Calculated properties

[SevenNet-0 (machine-learned potential)] Al₄FeMn₃ (P4/mmm): Hill-averaged shear modulus G_H = 61.52 GPa, modulus of elasticity (Hill average) = 161.8 GPa, elastic tensor component C11 = 183.7 GPa, elastic tensor component C12 = 123.7 GPa, elastic tensor component C13 = 126.8 GPa, elastic tensor component C33 = 189.4 GPa
[PBEsol+D3] AlNaSe₂ (R-3m): Debye temperature Θ_D from the average sound velocity = 358.6 K
[DFT-PBEsol] Sn5Ge2Si3 (Imm2), -2.4% biaxial strain in the (100) plane (remark: without LO-TO splitting): highest optical phonon frequency at Γ = 417 cm-1
[r2SCAN+rVV10] Cu2Ge2STe3 (R3m): E_f = 0.0 eV atom⁻¹
[DFT-PBEsol] In₂ZnMgF₆ (Fm-3m) (remark: without LO-TO splitting): highest optical phonon frequency at Γ = 461 cm-1
[evGW0@r2SCAN] cubic aluminum nitride (F-43m): calculated minimum direct band gap = 6.412 eV; vs experiment: AlN (F-43m): smallest direct gap = 5.93 eV (film, spectroscopic ellipsometry)
[DFT (r2SCAN)] Cr₂W₂V₇Ta (I4mm): volume = 14 Å3/atom
[SevenNet-l3i5 (machine-learned potential)] Cu₂SrO₃ (Cmmm), pressure: 5 GPa: max. Γ phonon freq. (computed cell) = 613.2 cm-1
[r2SCAN+D3(BJ)-ATM] AlGaSrTe₄ (P4/nbm): volume = 33 Å3/atom
[GFN1-xTB (tight binding)] Pb₂SeTe (C2/m): volume = 28 Å3/atom
[DFT-PBEsol] Zn₅HgS₃Se₃ (P3m1): lowest zone-center optical phonon frequency (negative if imaginary) = 24.66 cm-1
[hybrid DFT (HSE06)] Mg₄SSeTe₂ (R3m): volume = 29 Å3/atom
[DFT (r2SCAN)] CoAuSe₂ (P6₃/mmc): E_f = -0.3 eV atom⁻¹
[hybrid DFT (HSE06)] NaLiSnF6 (P312), on the lattice of NaLiTiF6: calculated E_g = 7.9 eV
[r2SCAN+rVV10] WSnS₃Se (P3m1): E_f = -0.5 eV atom⁻¹
[DFT-PBEsol] pyrochlore lutetium hafnate: B_0 = 182 GPa
[DFT-PBEsol] AlInTaHf (P4mm): lowest zone-center optical phonon frequency (negative if imaginary) = 86.06 cm-1, e-ph resistivity at room temperature (I ∥ ab) = 15.21 μΩ·cm, phonon resistivity ρ_ph parallel to c at room temperature = 23.98 μΩ·cm, electron-phonon interaction constant lambda = 0.278, mean free path l_e of conduction electrons at room temperature = 9.703 nm
[r2SCAN+SOC] Zn₂Pt₃Sb (P-3m1): electronic density of states near the Fermi level (within about 0.2 eV) = 0.291 states/eV per atom
[r2SCAN+D3(BJ)] CuAuF4 (C2/m) (remark: doubtful: two programs disagree under rVV10): maximum local spin moment = 0.684 Bohr magnetons, enthalpy of mixing ΔH_mix from the Cmce end members AuF₂ and CuF₂ = -0.161 meV atom⁻¹
[hybrid DFT (HSE06)] CoMnZrGe (F-43m), biaxially strained by +1.5% in the (001) plane: volume = 14 Å3/atom
[DFT-PBEsol] IrLaBa (P3m1): (ρλ)_avg over directions = 36.08 10⁻¹⁶ Ω m², basal-plane ρλ = 32.15 10⁻¹⁶ Ω m², c-axis resistivity–mean free path product = 47.76 10⁻¹⁶ Ω m², Poisson's ratio from the Hill-averaged bulk and shear moduli = 0.317, longitudinal wave velocity of the polycrystalline aggregate = 2.198 km/s, speed of sound (shear waves, polycrystal) = 1.138 km/s
[DFT-PBEsol] lithium aluminum selenide (P-3m1): B_0 = 54 GPa
[DFT (r2SCAN)] Ga₃Ni₃RuFe₂Mn₃ (Imm2): electronic density of states near the Fermi level (within about 0.4 eV) = 0.565 states/eV per atom, spin polarization P close to the Fermi level = 51.62 %, max. Γ phonon freq. (computed cell) = 288.0 cm-1, maximum local spin moment = 3.290 Bohr magnetons, enthalpy of mixing ΔH_mix from the F-43m end members MnRuNiGa and MnFeNiGa = -3.010 meV atom⁻¹
[HISS] Ga₆P₂As₃Sb (P-4m2): calculated minimum direct band gap = 1.736 eV